Calculated properties

Within LAK, Ag4TeSeS6 (No. 1) is found to have a strong optical absorption onset E_onset at 10 μm⁻¹ of 2.194 eV, a spectral reflectance at 589 nm of 30.27 %, a n(589 nm) of 3.416, an imaginary part of the refractive index at 589 nm of 0.307, a n(193 nm) of 2.100 and an imaginary part of the refractive index at 193 nm of 1.264. Within DFT (PBEsol), ZnCdSiO4 (No. 10) is found to have a strong optical absorption onset E_onset at 10 μm⁻¹ of 3.348 eV, a spectral reflectance at 589 nm of 15.52 %, a n(589 nm) of 2.299, an imaginary part of the refractive index at 589 nm of 0.038, a n(193 nm) of 2.107 and an imaginary part of the refractive index at 193 nm of 0.677. chalcopyrite cadmium germanium diphosphide was studied in r2SCAN meta-GGA, where its strong optical absorption onset E_onset at 10 μm⁻¹ equals 2.108 eV, its spectral reflectance at 589 nm equals 40.16 %, its n(589 nm) equals 4.412, its imaginary part of the refractive index at 589 nm equals 0.451, its n(193 nm) equals 1.534 and its imaginary part of the refractive index at 193 nm equals 2.471. When it is measured, the refractive index is 3.15 (chalcopyrite, at 10600 nm). Within HSE06 hybrid DFT, In4AlP4Sb (Imm2) is found to have a strong optical absorption onset E_onset at 10 μm⁻¹ of 2.529 eV, a spectral reflectance at 589 nm of 30.64 %, a n(589 nm) of 3.457, an imaginary part of the refractive index at 589 nm of 0.270, a n(193 nm) of 1.459 and an imaginary part of the refractive index at 193 nm of 2.608. Within r2SCAN0, Al2B6N5P3 (No. 156) (+2% uniaxial strain parallel to [1-100]) is found to have a strong optical absorption onset E_onset at 10 μm⁻¹ of 5.016 eV, a spectral reflectance at 589 nm of 17.94 %, a n(589 nm) of 2.470, an imaginary part of the refractive index at 589 nm of 0.000, a n(193 nm) of 3.170 and an imaginary part of the refractive index at 193 nm of 0.583. TiZnMgO4 (No. 8) was studied in HSE06 hybrid DFT, where its strong optical absorption onset E_onset at 10 μm⁻¹ equals 4.803 eV, its spectral reflectance at 589 nm equals 11.59 %, its n(589 nm) equals 2.032, its imaginary part of the refractive index at 589 nm equals 0.000, its n(193 nm) equals 1.837 and its imaginary part of the refractive index at 193 nm equals 0.806. Within r2SCAN0, NbCuO3 (No. 148) is found to have a strong optical absorption onset E_onset at 10 μm⁻¹ of 3.290 eV, a spectral reflectance at 589 nm of 21.97 %, a n(589 nm) of 2.764, an imaginary part of the refractive index at 589 nm of 0.000, a n(193 nm) of 2.169 and an imaginary part of the refractive index at 193 nm of 0.072. Within r2SCAN meta-GGA, stannite Cu2ZnGeS4 (I-42m) (+2% uniaxial strain along [001]) is found to have a strong optical absorption onset E_onset at 10 μm⁻¹ of 1.893 eV, a spectral reflectance at 589 nm of 26.62 %, a n(589 nm) of 3.005, an imaginary part of the refractive index at 589 nm of 0.584, a n(193 nm) of 2.502 and an imaginary part of the refractive index at 193 nm of 1.533. Experimentally, unstrained Cu2ZnGeS4 (I-4) has a refractive index of 2.65 (at 886 nm, variable-angle spectroscopic ellipsometry). Within GW (G₀W₀@r2SCAN), ZrPbIn2O6 (No. 146) is found to have a strong optical absorption onset E_onset at 10 μm⁻¹ of 4.317 eV, a spectral reflectance at 589 nm of 13.71 %, a n(589 nm) of 2.176, an imaginary part of the refractive index at 589 nm of 0.000, a n(193 nm) of 2.563 and an imaginary part of the refractive index at 193 nm of 1.119. KCsTeF6 (No. 149) was studied in DFT (PBEsol), where its strong optical absorption onset E_onset at 10 μm⁻¹ equals 4.300 eV, its spectral reflectance at 589 nm equals 5.590 %, its n(589 nm) equals 1.619, its imaginary part of the refractive index at 589 nm equals 0.000, its n(193 nm) equals 1.637 and its imaginary part of the refractive index at 193 nm equals 0.001. Within HSE06 hybrid DFT, Al2Ga3P4Sb (No. 160) ((11-20) biaxial strain, ε = -1.5%) is found to have a strong optical absorption onset E_onset at 10 μm⁻¹ of 3.042 eV, a spectral reflectance at 589 nm of 28.35 %, a n(589 nm) of 3.278, an imaginary part of the refractive index at 589 nm of 0.020, a n(193 nm) of 1.845 and an imaginary part of the refractive index at 193 nm of 3.002. Within HSE06 hybrid DFT, Sn2Al2AgLiSe8 (No. 44) (+0.5% uniaxial strain parallel to [001]) is found to have a strong optical absorption onset E_onset at 10 μm⁻¹ of 2.811 eV, a spectral reflectance at 589 nm of 24.19 %, a n(589 nm) of 2.879, an imaginary part of the refractive index at 589 nm of 0.379, a n(193 nm) of 2.281 and an imaginary part of the refractive index at 193 nm of 2.392. Zr2N2Te (No. 71) was studied in r2SCANh, where its strong optical absorption onset E_onset at 10 μm⁻¹ equals 3.012 eV, its spectral reflectance at 589 nm equals 27.25 %, its n(589 nm) equals 3.184, its imaginary part of the refractive index at 589 nm equals 0.048, its n(193 nm) equals 2.012 and its imaginary part of the refractive index at 193 nm equals 1.547. Nb3Ba4LiO12 (No. 229) was studied in evGW@r2SCAN, where its strong optical absorption onset E_onset at 10 μm⁻¹ equals 4.981 eV, its spectral reflectance at 589 nm equals 12.92 %, its n(589 nm) equals 2.122, its imaginary part of the refractive index at 589 nm equals 0.000, its n(193 nm) equals 2.345 and its imaginary part of the refractive index at 193 nm equals 0.857. Within HSE06 hybrid DFT, calcium magnesium tungstate (Ca2MgWO6) (No. 14) is found to have a strong optical absorption onset E_onset at 10 μm⁻¹ of 5.059 eV, a spectral reflectance at 589 nm of 12.46 %, a n(589 nm) of 2.091, an imaginary part of the refractive index at 589 nm of 0.000, a n(193 nm) of 1.754 and an imaginary part of the refractive index at 193 nm of 1.403. Within r2SCAN meta-GGA, BaAg2SnSe3Te (P1) (-1% biaxial strain in the (001) plane) is found to have a strong optical absorption onset E_onset at 10 μm⁻¹ of 2.088 eV, a spectral reflectance at 589 nm of 29.54 %, a n(589 nm) of 3.303, an imaginary part of the refractive index at 589 nm of 0.485, a n(193 nm) of 1.671 and an imaginary part of the refractive index at 193 nm of 1.982.